Computed values

- TiVCl6 (C2/m), Ni substituting for V, 1 in 4: r2SCAN+rVV10 net spin moment of the cell 1 μB, largest spin moment on one atom 2.236 μB
- triclinic Ga₂Al₅P₄As₃ (P1, no. 1), neutral hydrogen in an interstitial position (Hᵢ), 28 atoms/cell: PBEsol+D3(BJ) theoretical widest gap near the Fermi level 1.194 eV, theoretical gap between filled and empty levels 0.000 eV
- RbRuF6, (11-20) film, about 8 Å thick, with Br for the outermost F: HISS theoretical band gap 2.42 eV
- trigonal AgAuCuSn (P3m1, no. 156), (11-20)-oriented surface, 4.2 Å thick: r2SCAN+D3(BJ) (remark: doubtful: it includes the strain energy of another functional's geometry) surface energy 1.03 J/m²
- Cu3Au-type Pt₃Sn, (111)-oriented surface, 4.6 Å thick: WC (remark: doubtful: it includes the strain energy of another functional's geometry) surface energy 1.47 J/m²
- In₈Al, (100)-oriented film, ~10 Å thick, outermost In replaced by Ga: WC density of states within about 0.2 eV of the Fermi level 0.461 states/eV per atom
- monoclinic RhPt₂Cu₈ (C2/m, no. 12): r2SCAN meta-GGA density of states within about 0.4 eV of the Fermi level 0.517 states/eV per atom
- monoclinic FeCr₂S₄ (C2/m, no. 12): DFT (PBEsol) shortest distance between two atoms 2.219 Å
- In3GaSe4 (Cm), sheet, 1 layer: PET-OMAD-S+D3(BJ) (machine-learned potential) energy of formation -0.34 eV per atom
- CN (Pnnm), Se substituting for C, 6.25% Se: HSE06 hybrid DFT lattice constant a 3.920 Å, lattice constant b 5.638 Å, lattice constant c 2.382 Å, mean distance from the doped site to its 4 nearest neighbours 1.835 Å, change in volume per atom 8.405 %
- monoclinic BaLaCuS₃ (P2₁/m, no. 11), (010)-oriented surface, 8.1 Å thick: DFT (PBEsol) theoretical band gap 1.56 eV
- hexagonal Zr₂PtPdGa₂ (P-6m2, no. 187), (11-20)-oriented surface, 6.7 Å thick: HSE06 hybrid DFT work function 4.55 eV
- Ni2GeO4 (I41/amd), In substituting for Ge, 1 in 4: r2SCAN meta-GGA lattice constant a 5.850 Å, lattice constant c 8.367 Å, mean distance from the doped site to its 4 nearest neighbours 2.043 Å, change in volume per atom 2.862 %
- orthorhombic CdZnSSe (Pmn2₁, no. 31), (100)-oriented surface, 6.1 Å thick: HISS theoretical band gap 3.44 eV [expt.: Cd0.5Zn0.5S0.5Se0.5 (wurtzite, P63mc): band gap = 2.45 eV (film, 300 K, optical transmission)]
- rhombohedral Zr₄NbN₅ (R-3m, no. 166), neutral vacant zirconium site (Va_Zr) (site 2 of 2), 30 atoms/cell: r2SCAN meta-GGA mean outward shift of the defect site's first shell of neighbours 0.090 Å, largest shift of a host atom 0.100 Å
- LaPt2Zn4 (P42/mnm): PET-OMat-S (machine-learned potential) lowest optical phonon at the zone centre (negative if imaginary) 46.98 cm⁻¹
- trigonal La₃Rh₂CuIn₃ (P31m, no. 157), neutral lanthanum antisite on the indium site (La_In), 27 atoms/cell: HSE12 density of states within about 0.4 eV of the Fermi level 0.467 states/eV per atom
- orthorhombic Mg₅Rh₆Cu (Immm, no. 71), (001)-oriented surface, 6.5 Å thick: HSE12 theoretical band gap 0.00 eV
- YPt9Ga2 (P4/mmm), neutral H interstitial, 24-atom cell, from the pure elements: DFT (PBEsol) defect formation energy 0.02 eV
- PtSiS, (100)-oriented film, thickness: approx. 9 Å: N12-SX theoretical band gap 0.63 eV
- 1T-PdTe₂, gold-on-palladium substitution (Au_Pd), 1 of 9 replaced: HSE03 density of states within about 0.4 eV of the Fermi level 0.408 states/eV per atom
- LiMnIrO6 (P312), (11-20) surface, 10.0 Å film: r2SCAN meta-GGA surface energy 0.57 J/m²
- tetragonal Ta₃IrRu₃Al (I4mm, no. 107): r2SCAN meta-GGA (remark: doubtful: the cell and its end members may not have kept one structure) energy of mixing from Ta3Ru4Al and Ta3Ir4Al in the P4/mmm structure 30.67 meV/atom
- Ba2Sr3Au2O8 (Fmm2): HSE06 hybrid DFT mean distance to the nearest neighbour 2.210 Å, lattice constant a 6.695 Å, lattice constant b 12.06 Å, lattice constant c 11.95 Å, mean distance from Ba to its 8 nearest neighbours 2.768 Å, mean distance from Sr to its 8 nearest neighbours 2.706 Å